## hexagonal Ta2AlB [P63/mmc]
N12 results
volume: 14.9 Å³/atom

## trigonal Cd3Zn3Se5Te [P3m1]
PET-MAD-S 1.6 (machine-learned potential) results
volume: 26.7 Å³/atom

## cubic AgPbSb [F-43m]
PET-OMAD-S (machine-learned potential) results
volume: 26.7 Å³/atom

## YScV2O8 [I-4], -1.5% biaxial strain in the (001) plane
LDA results
volume: 10.4 Å³/atom

## orthorhombic GeS2 (germanium(IV) sulfide) [Pnnm]
TM results
volume: 20.7 Å³/atom
measured: GeS2 (I-42d): volume = 22.88 Å³/atom (diffraction)

## alpha-CdSO4 [Pmn21], at 4 GPa
PET-OMAD-S (machine-learned potential) results
volume: 11.6 Å³/atom
measured: CdSO4 (Pmn21) at ambient pressure: volume = 12.12 Å³/atom (diffraction)

## monoclinic Ca2CdZnSe2S2 [C2]
GGA-PBEsol results
volume: 27.2 Å³/atom

## orthorhombic ordered W0.5Mo0.5Ge2 [Cmmm]
LDA results
volume: 14.7 Å³/atom

## hexagonal Ti6BSb2 [P-62m]
OFR2 results
volume: 16.4 Å³/atom

## monoclinic In2Ga2As3P [C2]
LDA results
volume: 24.0 Å³/atom

## Ti2Rh2AsP [P-4m2]
r²SCAN results
volume: 16.2 Å³/atom

## orthorhombic HfZrCoNi [Amm2], -1% biaxial strain in the (001) plane
HSE06 results
volume: 15.8 Å³/atom

## orthorhombic CsIn2 [Imma]
r²SCAN results
volume: 36.6 Å³/atom

## stannite-type copper zinc tin selenide, -2.4% uniaxial strain along [110]
GAM results
volume: 25.2 Å³/atom
measured: unstrained Cu2ZnSnSe4 (I-42m): volume = 22.93 Å³/atom (diffraction)

## triclinic CuGeF6 [P-1], -0.5% biaxial strain in the (001) plane
SevenNet-0 (machine-learned potential) results
volume: 12.6 Å³/atom

## Sr4SeTe3 [Cmmm]
HISS+SOC results
volume: 35.7 Å³/atom